Simulation summary

Crystal, Symmetry, System, Method, Remark, Result, observed
orthorhombic NdGaO3, -, (001) plane strained biaxially by +1%, MACE-MPA-0 (machine-learned potential), -, total energy per atom referenced to zero strain 1.930 meV per atom; mean in-plane stress σ_∥ (positive = tensile) 2.543 GPa, -
YFeGe, P4/nmm, -, r2SCAN meta-GGA, "doubtful: a missing or small moment may come from starting with too little spin, or none", ΔH_f -0.40 eV atom⁻¹, -
RbTlLi2Cd2Te4, "C222, No. 21", -, DFT (PBEsol), -, arithmetic mean of the Voigt and Reuss shear moduli 9.87 GPa; Hill Young's modulus E_H 26.03 GPa; Poisson's ratio from the Hill-averaged bulk and shear moduli 0.318; polycrystalline P-wave velocity 2.528 km s⁻¹; S-wave velocity of the polycrystalline material 1.306 km s⁻¹, -
Mg5Y, "P4/mmm, No. 123", -, BEEF-vdW, -, ΔH_f -0.04 eV atom⁻¹, -
WRu8, "I4/mmm, No. 139", -, MACE-MPA-0 (machine-learned potential), -, incompressibility 330 GPa, -
pyrochlore La2Zr2O7, -, (111) plane strained biaxially by +1.2%, r2SCAN meta-GGA, -, total energy per atom referenced to zero strain 4.042 meV per atom; mean in-plane stress σ_∥ (positive = tensile) 3.681 GPa, -
Zr2Pt2GaAl, "P-6m2, No. 187", "+4.5% shear, axes [1-100] and [0001]", r2SCAN meta-GGA, -, DOS near E_F (about ±0.2 eV) 0.576 states/eV per atom; total energy per atom referenced to zero strain 5.607 meV per atom; shear stress σ_s 2.239 GPa, -
RuCo4NiPt2, "R-3m, No. 166", -, r2SCAN meta-GGA, doubtful, spin polarisation in the vicinity of the Fermi level -79.43 %, -
Ge6Se5Te, C2/m, at 0.5 GPa, WC, -, volume 23.1 Å³ per atom, -
Cd5ZnSe4Te2, "P3m1, No. 156", -, Stillinger-Weber (force field), -, lowest optical-branch frequency at the BZ center (negative for an imaginary mode) 27.59 cm⁻¹, -
FeGa3, "P42/mnm, No. 136", -, DFT (PBEsol), -, volume 15.6 Å³ per atom, volume 16.12 Å³/atom (diffraction)
Ba4Sr3MgGe4, Pm, "+2.25% biaxial strain in the (001) plane, other dimensions held", r2SCAN meta-GGA, -, mean in-plane stress σ_∥ (positive = tensile) 1.387 GPa, -
Ba8Sn3GeP8, "P1, No. 1", (001) plane strained biaxially by -1.6%, DFT (PBEsol), -, theoretical E_g^dir 0.449 eV, -
AgAlSiO4, "I-4, No. 82", -, SevenNet-0+D3(BJ) (machine-learned potential), without LO-TO splitting, ω_max(Γ) 926 cm⁻¹, -
MgZnSiAl2, I4mm, +2% uniaxial strain along [110], SevenNet-0 (machine-learned potential), -, total energy per atom referenced to zero strain 1.221 meV per atom; longitudinal stress in uniaxial tension (+) or compression (−) 1.088 GPa, -
IrCr2SbO8, "Cmmm, No. 65", under uniaxial strain of +1.5% in the [001] direction, DFT-LDA, -, DOS near E_F (about ±0.4 eV) 0.291 states/eV per atom; spin polarisation in the vicinity of the Fermi level 64.93 %; maximum local spin moment 2.266 Bohr magnetons, -